First-principles data

crystal & symmetry & system & expt. & functional & remark & result \\
\hline
AuInSn3 & Cc & -1.5% uniaxial strain along [001] & - & LAK & - & theoretical band-gap energy 0.00 eV \\
monoclinic Ga$_2$O$_3$ & - & +3% isotropic strain within the (001) plane & unstrained Ga2O3 (C2/m): volume 10.44 Å³/atom (273 K, diffraction) & PBEsol & - & V/N 11.0 Å³/atom \\
Au$_2$AsPO$_8$ & #5 & - & - & PBE & - & m$_e$* 3.12 m₀ \\
InAgCs$_2$Cl$_6$ double perovskite & #225 & -1% uniaxial deformation along [111] & unstrained InAgCs2Cl6 (Fm-3m): highest zone-centre phonon 298 cm⁻¹ (powder, Raman spectroscopy) & PBEsol & without LO-TO splitting & ω$_{max}$(Γ) 278 cm⁻¹ \\